First-principles data

[r2SCAN meta-GGA] trigonal Al2Sc3BN6 [P3m1, No. 156]: CBM effective mass = 0.72 m0
[r2SCAN meta-GGA] Pb2SnTiO6 [Fm-3m]: V/N = 13 Å³ per atom
[PET-OMAD-S (machine-learned potential)] trigonal AlIn2N3 [P-3m1, No. 164]: V/N = 11 Å³ per atom
[HSE06@PBE] SnSSe, two-dimensional crystal (remark: doubtful: the step to a band edge, which was taken from another method's bands, may not hold here): electron affinity = 5.5 eV
[WC] tetragonal ordered Zr0.5Ti0.5O2 [I-4m2, No. 119], (001)-plane biaxial strain: +1.5%: E(ε) − E(0) = 4.621 meV per atom, mean biaxial stress (tension positive) = 3.930 GPa
[r2SCAN meta-GGA] trigonal Al2SrSi2 [P-3m1, No. 164], pressure: 1.5 GPa: cell parameter a = 4.161 Å, cell parameter along the c axis = 7.373 Å, mass per unit volume = 2.971 g cm⁻³, nearest-neighbor distance averaged over all atoms = 2.639 Å, min. Si–1NN distance = 2.511 Å, first-shell Si bond distance (max.) = 2.563 Å; vs measured: Al2SrSi2 (trigonal CaAl2Si2-type, P-3m1) at ambient pressure: a = 4.19, c = 7.429 Å (powder XRD)
[GFN1-xTB (tight binding)] hexagonal B2NP [P-6m2, No. 187], pressure: 3 GPa: CBM effective mass = 0.74 m0
[DFT (PBEsol)] In3AlP4 [R3m], -2% biaxial strain in the (0001) plane: ε⊥ (normal to the (0001) plane) = 1.226 %